{"compound": "AuNaCs2Cl6", "space_group": "No. 139", "method": "HSE06@PBE", "calculated min. direct gap [eV]": 2.386}
{"compound": "Pb2Cs2F3Br3", "space_group": "No. 25", "method": "HSE06@PBE", "calculated min. direct gap [eV]": 3.688}
{"compound": "Al2NP", "space_group": "P-4m2", "method": "r²SCAN", "calculated min. direct gap [eV]": 2.146}
{"compound": "SnZrBa2O6", "space_group": "No. 225", "method": "HSE06@PBE", "calculated min. direct gap [eV]": 6.118, "expt.": "BaZr0.5Sn0.5O3 (alloy, Pm-3m): band gap = 4.2 eV (UV-vis diffuse reflectance at room temperature)"}
{"compound": "Ga5P4As", "space_group": "No. 160", "system": "+4.5% shear strain between [0001] and [1-100]", "method": "PBEsol", "calculated min. direct gap [eV]": 1.217, "expt.": "GaP0.8As0.2 (alloy, F-43m): smallest direct gap = 2.44 eV (polycrystal, 1e+17 carriers per cm³, 300 K, electroreflectance)"}
{"compound": "gallium selenide", "system": "freestanding sheet", "method": "PBEsol", "calculated min. direct gap [eV]": 2.224}
{"compound": "SnGe2SiO8", "space_group": "No. 12", "method": "HSE06@PBE", "calculated min. direct gap [eV]": 3.827}
{"compound": "HfAl2MgO6", "space_group": "No. 123", "method": "HSE06@PBE", "calculated min. direct gap [eV]": 4.616}
{"compound": "Be3B2O6", "space_group": "No. 136", "method": "HSE06@PBE", "calculated min. direct gap [eV]": 9.935}
{"compound": "OsPAs", "space_group": "Pmn21", "system": "at 2 GPa", "method": "HSEsol", "calculated min. direct gap [eV]": 1.714}
{"compound": "NaMgAs", "space_group": "P4/nmm", "system": "+1.5% uniaxial strain along [001]", "method": "LDA+SOC", "calculated min. direct gap [eV]": 0.647}
{"compound": "SnZnPAs", "space_group": "No. 24", "system": "-3% biaxial strain in the (001) plane, other dimensions held", "method": "PBE", "calculated min. direct gap [eV]": 0.381}
{"compound": "Pb7S2Se5", "space_group": "No. 166", "method": "HSE06", "calculated min. direct gap [eV]": 0.894}
{"compound": "Cd2Zn2S3Se", "space_group": "P3m1", "system": "+1.5% biaxial strain in the (0001) plane", "method": "B3LYP", "calculated min. direct gap [eV]": 2.196}
{"compound": "Zn2CdMgS4", "space_group": "No. 38", "system": "+2.4% biaxial strain in the (010) plane", "method": "HSE06@PBE", "calculated min. direct gap [eV]": 2.743}
{"compound": "AlGa2P3", "space_group": "No. 156", "system": "+0.5% biaxial strain in the (11-20) plane", "method": "PBE", "calculated min. direct gap [eV]": 1.686}
{"compound": "Al3BiO6", "space_group": "No. 146", "method": "HSE06", "calculated min. direct gap [eV]": 4.018}
{"compound": "BN", "space_group": "P63/mmc", "system": "started as NiAs type", "method": "PBE0@PBE", "calculated min. direct gap [eV]": 7.253, "expt.": "BN (hexagonal (layered), P63/mmc): smallest direct gap = 6.42 eV (film, 300 K, photocurrent excitation spectroscopy)"}
{"compound": "Sb2Te3", "system": "sheet, +1.5% biaxial strain in its plane", "method": "HSE03", "calculated min. direct gap [eV]": 1.023}
{"compound": "rutile TiO2", "space_group": "P42/mnm", "system": "at 4.5 GPa", "method": "PBE", "calculated min. direct gap [eV]": 1.864, "expt.": "TiO2 (rutile, P42/mnm) at ambient pressure: smallest direct gap = 3.2 eV"}
{"compound": "cobalt aluminate spinel", "method": "LDA", "calculated min. direct gap [eV]": 0.595, "expt.": "CoAl2O4 (Fd-3m): band gap = 3.9 eV (powder, nanostructure, diffuse reflectance)"}
{"compound": "HfLi8O6", "space_group": "No. 148", "system": "+1% biaxial strain in the (0001) plane", "method": "HSE06@PBE", "calculated min. direct gap [eV]": 7.050}
{"compound": "fluorite CdF2", "space_group": "Fm-3m", "system": "-4.5% uniaxial strain along [110]", "method": "HSE06@PBE", "calculated min. direct gap [eV]": 5.509, "expt.": "unstrained CdF2 (Fm-3m): smallest direct gap = 8.4 eV"}
{"compound": "wurtzite aluminum arsenide", "system": "-3.6% uniaxial strain along [11-20]", "method": "HSE06@PBE", "calculated min. direct gap [eV]": 2.444, "expt.": "unstrained AlAs (F-43m): smallest direct gap = 3.0 eV (300 K)"}
{"compound": "AlGaInAs3", "space_group": "No. 156", "system": "+1.8% shear strain between [0001] and [11-20]", "method": "PBEsol", "calculated min. direct gap [eV]": 0.147}
{"compound": "PbSnSi4Ge6", "space_group": "No. 6", "system": "-1.5% biaxial strain in the (010) plane", "method": "LAK", "calculated min. direct gap [eV]": 0.716}
{"compound": "zinc germanium nitride", "space_group": "No. 160", "system": "+0.8% biaxial strain in the (0001) plane", "method": "PBEsol0", "calculated min. direct gap [eV]": 1.071, "expt.": "unstrained ZnGeN2 (Pna21): band gap = 3.2 eV (powder, diffuse reflectance at room temperature)"}
{"compound": "CaNa2Se2", "space_group": "No. 72", "method": "PBEsol", "calculated min. direct gap [eV]": 2.064}
{"compound": "cubic CsCdCl3", "space_group": "Pm-3m", "method": "optB88-vdW", "calculated min. direct gap [eV]": 2.055, "expt.": "CsCdCl3 (P63/mmc): optical gap = 4.75 eV (optical absorption)"}
{"compound": "AlInO3", "space_group": "No. 194", "method": "HSE06", "calculated min. direct gap [eV]": 4.339}
{"compound": "AlGa3P4", "space_group": "No. 25", "method": "PBEsol", "calculated min. direct gap [eV]": 1.490}
{"compound": "Sc2BiAlO6", "space_group": "R3", "method": "WC", "calculated min. direct gap [eV]": 2.471}